First-principles data

According to PET-OMAD-S (machine-learned potential), monoclinic CaP4 in P2_1/c, monoclinic has a VRH shear modulus G of 22.82 GPa, a VRH Young's modulus of 59.43 GPa, a Poisson's ratio (Voigt–Reuss–Hill average) of 0.302, a longitudinal sound speed in the polycrystalline material of 5.761 km/s, an aggregate shear-wave velocity VS of 3.067 km/s and a θD from the mean sound velocity of 361.7 K.
At the PET-OMat-S (machine-learned potential) level, tetragonal NiAu2 in I4/mmm, tetragonal shows a VRH shear modulus G of 31.04 GPa, a VRH Young's modulus of 87.09 GPa, a stiffness matrix element C11 of 174.9 GPa, a stiffness matrix element C12 of 132.7 GPa, a stiffness matrix element C13 of 141.9 GPa and a stiffness matrix element C33 of 164.1 GPa.
At the HSE06 level, Sc3Ir2Cu in P4/mmm shows a VRH shear modulus G of 74.45 GPa, a VRH Young's modulus of 188.1 GPa, a stiffness matrix element C11 of 272.7 GPa, a stiffness matrix element C12 of 69.37 GPa, a stiffness matrix element C13 of 85.37 GPa and a stiffness matrix element C33 of 183.1 GPa.
At the PET-MAD-S 1.6 (machine-learned potential) level, In3Ga2AsBi4 in R3m shows a VRH shear modulus G of 20.85 GPa, a VRH Young's modulus of 53.32 GPa, a stiffness matrix element C11 of 71.82 GPa, a stiffness matrix element C12 of 25.48 GPa, a stiffness matrix element C13 of 22.32 GPa and a stiffness matrix element C33 of 77.73 GPa.
At the SevenNet-l3i5 (machine-learned potential) level, monoclinic Hg4Zn2SeTe5 in Cm, monoclinic shows a VRH shear modulus G of 13.16 GPa, a VRH Young's modulus of 35.21 GPa, a Poisson's ratio (Voigt–Reuss–Hill average) of 0.338, a longitudinal sound speed in the polycrystalline material of 2.800 km/s, an aggregate shear-wave velocity VS of 1.386 km/s and a θD from the mean sound velocity of 143.9 K.
According to PBEsol, tetragonal LiSr2NTe in P4/mmm, tetragonal has a VRH shear modulus G of 37.71 GPa, a VRH Young's modulus of 90.47 GPa, a stiffness matrix element C11 of 110.8 GPa, a stiffness matrix element C12 of 22.57 GPa, a stiffness matrix element C13 of 26.83 GPa and a stiffness matrix element C33 of 81.08 GPa.
According to r2SCAN, tetragonal Ca2MgNSb in P4/mmm, tetragonal has a VRH shear modulus G of 56.61 GPa, a VRH Young's modulus of 133.0 GPa, a stiffness matrix element C11 of 139.3 GPa, a stiffness matrix element C12 of 17.24 GPa, a stiffness matrix element C13 of 40.64 GPa and a stiffness matrix element C33 of 140.0 GPa.
At the SevenNet-0 (machine-learned potential) level, cubic ZrRuFePb in F-43m, cubic shows a VRH shear modulus G of 17.07 GPa, a VRH Young's modulus of 49.40 GPa, a stiffness matrix element C11 of 157.9 GPa, a stiffness matrix element C12 of 156.0 GPa, a stiffness matrix element C44 of 52.26 GPa and a Poisson's ratio (Voigt–Reuss–Hill average) of 0.447.
At the SevenNet-0 (machine-learned potential) level, orthorhombic Y2Ru2Ga in Immm, orthorhombic shows a VRH shear modulus G of 22.92 GPa, a VRH Young's modulus of 64.44 GPa, a Poisson's ratio (Voigt–Reuss–Hill average) of 0.406, a longitudinal sound speed in the polycrystalline material of 4.459 km/s, an aggregate shear-wave velocity VS of 1.774 km/s and a θD from the mean sound velocity of 218.6 K.
According to SevenNet-l3i5 (machine-learned potential), orthorhombic PtAg5 in Cmmm, orthorhombic has a VRH shear modulus G of 33.15 GPa, a VRH Young's modulus of 90.72 GPa, a Poisson's ratio (Voigt–Reuss–Hill average) of 0.368, a longitudinal sound speed in the polycrystalline material of 3.707 km/s, an aggregate shear-wave velocity VS of 1.692 km/s and a θD from the mean sound velocity of 218.5 K.
As measured, GaN (F-43m) has a Young's modulus of 293 GPa (film, Berkovich nanoindentation), a C12 of 149 GPa (film, 515 nm, 295 K, surface Brillouin scattering) and a C44 of 157.7 GPa (film, 515 nm, 295 K, surface Brillouin scattering). As measured, GaN (F-43m) at ambient pressure has a C11 of 285 GPa (4.7 K, picosecond acoustics). As measured, GaN (P63mc) at ambient pressure has a shear modulus of 123 GPa (isotropic average of measured elastic constants). According to PBEsol, zinc-blende gallium(III) nitride (12 GPa) has a VRH shear modulus G of 107.1 GPa, a VRH Young's modulus of 279.6 GPa, a stiffness matrix element C11 of 316.7 GPa, a stiffness matrix element C12 of 199.5 GPa and a stiffness matrix element C44 of 160.3 GPa.
At the PET-MAD-S 1.6 (machine-learned potential) level, Al4PN3 in P-43m shows a VRH shear modulus G of 101.1 GPa, a VRH Young's modulus of 253.0 GPa, a max. Γ phonon freq. (computed cell) of 607.3 cm^-1, an enthalpy of mixing ΔH_mix from the F-43m end members AlP and AlN of 282.8 meV per atom, a Poisson's ratio (Voigt–Reuss–Hill average) of 0.251 and an empirical Vickers hardness estimate of 15.27 GPa.
At the PET-OMAD-S (machine-learned potential) level, half-Heusler HfCoBi in F-43m shows a VRH shear modulus G of 66.78 GPa, a VRH Young's modulus of 171.3 GPa, a stiffness matrix element C11 of 254.7 GPa, a stiffness matrix element C12 of 69.67 GPa, a stiffness matrix element C44 of 53.56 GPa and a Poisson's ratio (Voigt–Reuss–Hill average) of 0.283.
According to PET-OMat-S (machine-learned potential), Rb2PdSSe in Imm2 has a VRH shear modulus G of 13.91 GPa, a VRH Young's modulus of 35.84 GPa, a Poisson's ratio (Voigt–Reuss–Hill average) of 0.288, a longitudinal sound speed in the polycrystalline material of 3.234 km/s, an aggregate shear-wave velocity VS of 1.764 km/s and a θD from the mean sound velocity of 191.0 K.
At the MACE-MPA-0 (machine-learned potential) level, Y4Al2O in I4/mmm shows a VRH shear modulus G of 29.17 GPa, a VRH Young's modulus of 75.81 GPa, a stiffness matrix element C11 of 125.3 GPa, a stiffness matrix element C12 of 52.35 GPa, a stiffness matrix element C13 of 36.25 GPa and a stiffness matrix element C33 of 83.66 GPa.
At the SevenNet-0 (machine-learned potential) level, monoclinic TiNiSi in C2/m, monoclinic shows a VRH shear modulus G of 33.40 GPa, a VRH Young's modulus of 93.84 GPa, a Poisson's ratio (Voigt–Reuss–Hill average) of 0.405, a longitudinal sound speed in the polycrystalline material of 6.116 km/s, an aggregate shear-wave velocity VS of 2.448 km/s and a θD from the mean sound velocity of 347.8 K.
According to PBEsol, rhombohedral Ga7As4Sb3 in R3m, rhombohedral has a VRH shear modulus G of 34.47 GPa, a VRH Young's modulus of 86.68 GPa, a stiffness matrix element C11 of 108.9 GPa, a stiffness matrix element C12 of 38.24 GPa, a stiffness matrix element C13 of 29.95 GPa and a stiffness matrix element C33 of 122.0 GPa.
At the MACE-MPA-0 (machine-learned potential) level, orthorhombic BaSrMn2Sn2Sb2 in Amm2, orthorhombic shows a VRH shear modulus G of 16.45 GPa, a VRH Young's modulus of 43.78 GPa, a max. Γ phonon freq. (computed cell) of 219.4 cm^-1, an enthalpy of mixing ΔH_mix from the Cmcm end members BaMnSnSb and SrMnSnSb of 2.086 meV per atom, a Poisson's ratio (Voigt–Reuss–Hill average) of 0.331 and a longitudinal sound speed in the polycrystalline material of 3.293 km/s.
At the PET-OMat-S (machine-learned potential) level, tetragonal Sc4Bi3SbSe4 in I4mm, tetragonal shows a VRH shear modulus G of 28.03 GPa, a VRH Young's modulus of 70.90 GPa, a max. Γ phonon freq. (computed cell) of 226.0 cm^-1, an enthalpy of mixing ΔH_mix from the P4/nmm end members ScSbSe and ScBiSe of 1.456 meV per atom, a Poisson's ratio (Voigt–Reuss–Hill average) of 0.265 and a longitudinal sound speed in the polycrystalline material of 3.599 km/s.
At the PET-OMAD-S (machine-learned potential) level, Ta2NbWRu2 in Cmmm shows a VRH shear modulus G of 95.71 GPa, a VRH Young's modulus of 254.0 GPa, a Poisson's ratio (Voigt–Reuss–Hill average) of 0.327, a longitudinal sound speed in the polycrystalline material of 5.031 km/s, an aggregate shear-wave velocity VS of 2.551 km/s and a θD from the mean sound velocity of 339.1 K.
At the PBEsol level, monoclinic LiAg2NbSe2S2 in P2, monoclinic shows a VRH shear modulus G of 9.74 GPa, a VRH Young's modulus of 25.08 GPa, a max. Γ phonon freq. (computed cell) of 431.4 cm^-1, an enthalpy of mixing ΔH_mix from the P-42m end members LiAg2NbSe4 and LiAg2NbS4 of -2.788 meV per atom, a Poisson's ratio (Voigt–Reuss–Hill average) of 0.288 and a longitudinal sound speed in the polycrystalline material of 2.826 km/s.
At the PET-MAD-S 1.6 (machine-learned potential) level, orthorhombic Hf6CuAg5 in Cmm2, orthorhombic shows a VRH shear modulus G of 49.35 GPa, a VRH Young's modulus of 129.7 GPa, a max. Γ phonon freq. (computed cell) of 170.3 cm^-1, an enthalpy of mixing ΔH_mix from the P4/nmm end members HfCu and HfAg of 13.88 meV per atom, a Poisson's ratio (Voigt–Reuss–Hill average) of 0.314 and a longitudinal sound speed in the polycrystalline material of 3.850 km/s.
According to PET-OMat-S (machine-learned potential), cubic MgZnSn in F-43m, cubic has a VRH shear modulus G of 13.85 GPa, a VRH Young's modulus of 37.37 GPa, a stiffness matrix element C11 of 51.78 GPa, a stiffness matrix element C12 of 35.84 GPa, a stiffness matrix element C44 of 20.06 GPa and a Poisson's ratio (Voigt–Reuss–Hill average) of 0.349.
According to HSE06, orthorhombic GaAl3N2P2 in Cmm2, orthorhombic has a VRH shear modulus G of 74.00 GPa, a VRH Young's modulus of 186.4 GPa, a Poisson's ratio (Voigt–Reuss–Hill average) of 0.259, an empirical Vickers hardness estimate of 11.17 GPa, a longitudinal sound speed in the polycrystalline material of 8.253 km/s and an aggregate shear-wave velocity VS of 4.705 km/s.